Experimentally, CsPbBr3 (Pm-3m) has a volume of 40.45 Å³/atom (diffraction).
Q: What does vdW-DF-C09 give for cubic CsPbBr3 (space group Pm-3m)?
A: The volume is 39.5 Å³ per atom.

Task: estimate the HSE06@PBE result for In2Al2P3Bi (space group Pm).
Answer: calculated widest gap near the Fermi level 0.774 eV and calculated gap between filled and empty levels 0.774 eV

Task: estimate the DFT (PBE) result for scandium indium nitride (Sc2InN3) (space group P-3m1) (remark: doubtful: it includes the strain energy of another functional's geometry).
Answer: energy of formation -1.18 eV per atom

Q: What does HSEsol give for β-disodium disulfide?
A: The calculated widest gap near the Fermi level is 2.314 eV and the calculated gap between filled and empty levels is 2.314 eV.

Q: What does MACE-MPA-0+D3(BJ) (machine-learned potential) give for a (100)-oriented surface of strontium zirconium titanium oxide (Sr2ZrTiO6) (space group I4/m) (film thickness 11.4 Å)?
A: The surface energy is 1.26 J/m².

Q: What does DFT (PBEsol) give for a (001)-oriented surface of Mg-Cu-Al compound MgCuAl2 (space group Cmcm) (film thickness 14.1 Å)?
A: The density of states within about 0.2 eV of the Fermi level is 0.377 states/eV per atom.

Task: estimate the DFT-LDA result for the (100) surface of Pd2PtCo3O6 (space group C2/m) (12.7 Å film).
Answer: work function 5.72 eV

Q: What does DFT (PBEsol) give for the Au-Cd compound AuCd3 (space group Pm-3m)?
A: The energy of formation is -0.09 eV per atom.

Task: estimate the rev-vdW-DF2 result for a freestanding sheet of cadmium manganese chloride (CdMnCl4) (space group C2/m) (2-layer-thick film).
Answer: electron affinity 4.70 eV

Q: What does DFT-LDA give for an indium substitutional on silicon (site 1 of 2) in MgZnSi2O6 (space group R3) (sublattice concentration 1/8)?
A: The net spin moment of the cell is 0.997 μB and the largest spin moment on one atom is 0.081 μB.

Q: What does DFT (PBE) give for VMo3Co4Si4 (space group P-43m)?
A: The net moment is 0.15 μB per atom.

Q: What does DFT-LDA give for a (100)-oriented platinum dibismuthide surface (space group I4/mmm) (film thickness 8.5 Å)?
A: The density of states within about 0.2 eV of the Fermi level is 0.490 states/eV per atom.

Task: estimate the DFT (PBEsol) result for an oxygen substitutional on nitrogen in germanium(IV) nitride (space group I-43d) (sublattice concentration 1/16).
Answer: substitution energy -0.53 eV

Q: What does PW91 give for a (100)-oriented surface of potassium iridium oxide (K4IrO4) (space group I4/m) (film thickness 15.6 Å)?
A: The electron affinity is 0.87 eV.

Q: What does PET-OMat-S (machine-learned potential) give for a (100)-oriented surface of nickel antimonide (Ni3Sb) (space group Pmmn) (film thickness 4.2 Å)?
A: The surface energy is 1.16 J/m².

Q: What does DFT (PBE) give for Mg substituting for Na in Na6MnCl8 (space group Fm-3m) (8.33% Mg) (remark: doubtful: the moment doesn't fit the electron count, so bands are partly filled on this k-mesh)?
A: The net spin moment of the cell is 9.111 μB and the largest spin moment on one atom is 4.120 μB.

Task: estimate the SevenNet-l3i5 (machine-learned potential) result for potassium tantalum bismuth oxide (K2TaBiO6) (space group Fm-3m).
Answer: elastic Debye temperature 491.8 K

Task: estimate the DFT (PBEsol) result for a (10-10)-oriented wurtzite tin monocarbide surface (15.4 Å slab, dangling bonds saturated with H).
Answer: distance between the film's outermost nuclei other than H 13.30 Å and shortest distance between two atoms other than H 2.157 Å

Task: estimate the DFT (PBE) result for a neutral Ag-on-Ga antisite in Ag2InGaS4 (space group I-4) (32-atom cell) (remark: doubtful).
Answer: net spin moment of the cell 0.126 μB and largest spin moment on one atom 0.010 μB

Q: What does DFT (PBEsol) give for a neutral C vacancy in Nb6CN2 (space group P-3m1) (36-atom cell)?
A: The density of states within about 0.4 eV of the Fermi level is 0.522 states/eV per atom.

Task: estimate the PBE+D3(BJ) result for InGa3TeSe3 (space group P3m1).
Answer: lattice constant a 7.842 Å and lattice constant c 16.21 Å

Q: What does DFT-LDA give for the (100) surface of BaMnGe (space group P4/nmm) (5.9 Å film) (remark: doubtful: this method may have relaxed the cell to another structure than the given one)?
A: The net moment is 0.38 μB per atom.

Q: What does DFT (PBE) give for Cu substituting for Fe (next to 4 Co, 4 Fe and 4 Pt) in Fe5CoPt2Ni2 (space group Pmm2) (20% Cu) (remark: doubtful)?
A: The density of states within about 0.4 eV of the Fermi level is 1.310 states/eV per atom, the spin polarisation near the Fermi level is -13.21 %, the net spin moment of the cell is 4.517 μB and the largest spin moment on one atom is 2.622 μB.

Q: What does HSE06@PBE give for a sheet of InTeI (space group P21/c) (2 layers)?
A: The calculated smallest direct gap is 2.080 eV.